We ran PET-OMAD-S (machine-learned potential) on SiGe [#156] (ε_[0001] = +2%, uniaxial) and found that its lowest zone-center optical phonon frequency (negative if imaginary) is 60.21 1/cm.

When PbSiAs2 [#160] is calculated with DFT-LDA, the lowest zone-center optical phonon frequency (negative if imaginary) is 45.14 1/cm.

When ZnSbS [Pnma] is calculated with PET-OMat-S (machine-learned potential), the lowest zone-center optical phonon frequency (negative if imaginary) is -45.65 1/cm.

When SrHfC3N6 [R3] is calculated with PET-OMAD-S (machine-learned potential), the lowest zone-center optical phonon frequency (negative if imaginary) is 87.51 1/cm.

We ran GGA-PBE on chromatite (calcium chromate) ((001) biaxial strain, ε = -0.75%) and found that its lowest zone-center optical phonon frequency (negative if imaginary) is 71.93 1/cm, its mean electronic dielectric constant ε∞ is 3.585, its static refractive index n(0) averaged over directions is 1.893 and its birefringence Δn (ne − no) is 0.111.

When WZr3O8 [#1] is calculated with CHGNet 0.3.0 (machine-learned potential), the lowest zone-center optical phonon frequency (negative if imaginary) is 87.19 1/cm.

When HfSSe [P3m1] is calculated with PBE+D3(BJ), the lowest zone-center optical phonon frequency (negative if imaginary) is 108.4 1/cm.

We ran GGA-PBEsol on potassium niobate [#221] (ε_[111] = +2.4%, uniaxial) and found that its lowest zone-center optical phonon frequency (negative if imaginary) is -210.2 1/cm, its mean electronic dielectric constant ε∞ is 6.535, its static refractive index n(0) averaged over directions is 2.556 and its birefringence Δn (ne − no) is 0.014. Experimentally, unstrained KNbO3 (Amm2) has a refractive index of 2.33 (at 633 nm). Experimentally, unstrained KNbO3 (Pm-3m) has an electronic permittivity of 4.69. Experimentally, unstrained KNbO3 (orthorhombic, Amm2) has a size of the birefringence of 0.1789 (single crystal, at 532 nm).

We ran GGA-PBEsol on Ga2InN3 [#44] and found that its lowest zone-center optical phonon frequency (negative if imaginary) is 125.5 1/cm.

We ran PET-OMat-S (machine-learned potential) on Cr3ZrN4 [#65] and found that its lowest zone-center optical phonon frequency (negative if imaginary) is 119.1 1/cm.

We ran GGA-PBE on MgSrSe2 [#166] and found that its lowest zone-center optical phonon frequency (negative if imaginary) is 108.5 1/cm.

When graphite (carbon) [#194] ((0001) biaxial strain, ε = +1%) is calculated with DFT-LDA (remark: doubtful), the lowest zone-center optical phonon frequency (negative if imaginary) is -62.93 1/cm.